Q: What does SevenNet-l3i5 (machine-learned potential) give for Be2Cd2Se3Te [Pmm2]?
A: The cell volume per atom is 24.6 Å³/atom.

Q: What does PBEsol give for CdMg3O8Zn4 [#166]?
A: The cell volume per atom is 10.1 Å³/atom.

Q: What does PET-OMat-S (machine-learned potential) give for pyrite-type NiS2?
A: The cell volume per atom is 14.8 Å³/atom.
When it is measured, the volume is 15.24 Å³/atom (135 K, diffraction).

Task: estimate the EAM (force field) result for Au3Pd5 [#139].
Answer: cell volume per atom 15.6 Å³/atom

Task: estimate the PBEsol result for Cs2SnGeCl6 [P4/mmm].
Answer: cell volume per atom 31.0 Å³/atom

Task: estimate the PBEsol result for AlAs.
Answer: cell volume per atom 22.9 Å³/atom
When it is measured, the volume is 22.67 Å³/atom (diffraction).

Task: estimate the r²SCAN result for CdHg3Te6Zn2 [#8].
Answer: cell volume per atom 33.0 Å³/atom

Task: estimate the LDA result for CdPbTe2 [#160].
Answer: cell volume per atom 34.9 Å³/atom

Q: What does PBEsol give for HfN4Nb3 [#221]?
A: The cell volume per atom is 10.7 Å³/atom.

Q: What does PBEsol give for ZrTiO4 [P2/c]?
A: The cell volume per atom is 12.8 Å³/atom.

Task: estimate the PBEsol result for INbSe8Ta [#97].
Answer: cell volume per atom 25.8 Å³/atom

Q: What does PBEsol give for SrHfZnCd3Sb4 [Pm]?
A: The cell volume per atom is 25.5 Å³/atom.

Q: What does MACE-MPA-0+D3(BJ) (machine-learned potential) give for Bi2InSbTe6 [#6]?
A: The cell volume per atom is 32.4 Å³/atom.

Q: What does vdW-DF-cx give for AlBiV [#151]?
A: The cell volume per atom is 18.6 Å³/atom.

Q: What does PBEsol give for GaInLu2O6 [#146]?
A: The cell volume per atom is 12.1 Å³/atom.

Task: estimate the PET-OMat-S (machine-learned potential) result for AsBaFe2P [#107].
Answer: cell volume per atom 19.2 Å³/atom

Task: estimate the PBEsol result for AlB2N3 [#119].
Answer: cell volume per atom 7.3 Å³/atom

Q: What does SevenNet-l3i5 (machine-learned potential) give for BaOSZn [#63]?
A: The cell volume per atom is 20.1 Å³/atom.
In the lab, it shows a volume of 19.47 Å³/atom (240 K, diffraction).

Q: What does PBEsol give for AgHf2 [#139]?
A: The cell volume per atom is 19.9 Å³/atom.

Task: estimate the SCAN result for antifluorite Li2Se.
Answer: cell volume per atom 17.9 Å³/atom
Measurements on it find a volume of 18.05 Å³/atom (diffraction).

Task: estimate the MACE-MPA-0 (machine-learned potential) result for PtZnZr4 [#12].
Answer: cell volume per atom 20.2 Å³/atom

Q: What does PBEsol give for wurtzite GaP?
A: The cell volume per atom is 20.1 Å³/atom.
In the lab, GaP (F-43m) shows a volume of 20.24 Å³/atom (diffraction).

Task: estimate the GFN1-xTB (tight binding) result for AsB6P4Sb [#21].
Answer: cell volume per atom 12.8 Å³/atom

Q: What does PET-OMAD-S (machine-learned potential) give for CaMoO4 [#88]?
A: The cell volume per atom is 12.8 Å³/atom.
In the lab, it shows a volume of 12.99 Å³/atom (298 K, diffraction).